Simulation summary

When PdNiSn4 [P4/mmm] (external pressure of 2 GPa) is calculated with r2SCAN meta-GGA, the V/N is 21.0 Å³ per atom.

When InGaSTe2 [Cc] is calculated with PET-OMat-S (machine-learned potential), the V/N is 33.0 Å³ per atom.

We ran DFT (PBEsol) on Hf2CN4 [P-3m1] and found that its V/N is 12.1 Å³ per atom.

When KNaIn2IBr3 [Pm] is calculated with r2SCAN meta-GGA, the V/N is 35.7 Å³ per atom.

When ZrNb2 [Cmcm] is calculated with PET-MAD-S 1.6 (machine-learned potential), the V/N is 19.9 Å³ per atom.

When ordered Hg0.5Mg0.5Se [Pmc21] ((001) in-plane biaxial strain of +2.4%) is calculated with r2SCAN meta-GGA, the V/N is 28.6 Å³ per atom.

When PoS2 [P-1] is calculated with SCAN+rVV10, the V/N is 26.9 Å³ per atom.

When SrMg2P2 [P-3m1] (+1.6% uniaxial strain along [0001]) is calculated with DFT (PBEsol), the V/N is 23.0 Å³ per atom.

When Ge2STe [Pmn21] is calculated with r²SCAN+rVV10, the V/N is 24.9 Å³ per atom.

When KTe [Pbam] ((001) in-plane biaxial strain of -2.4%) is calculated with DFT (PBEsol), the V/N is 32.9 Å³ per atom. Experiment gives unstrained KTe (P63/mmc) a volume of 42.70 Å³/atom (diffraction).

When Nb3Mo5 [Fmmm] is calculated with r2SCAN meta-GGA, the V/N is 16.4 Å³ per atom.

When Na2Pt2P2SO7 [Cm] is calculated with DFT (PBEsol), the V/N is 16.1 Å³ per atom.

We ran r2SCAN meta-GGA on Ge5SSe3Te [R3m] (external pressure of 1.5 GPa) and found that its V/N is 22.9 Å³ per atom.

When ordered Ge0.1Si0.9 [R3m] is calculated with r2SCAN meta-GGA, the V/N is 20.4 Å³ per atom.

When La2Rh4CuNiB2 [I4/mmm] is calculated with SevenNet-l3i5 (machine-learned potential), the V/N is 15.3 Å³ per atom.

When Fr2Mn2BrCl5 [Amm2] (+0.8% strain applied along the [100] axis) is calculated with DFT (PBEsol) (remark: not the ground state), the V/N is 29.4 Å³ per atom.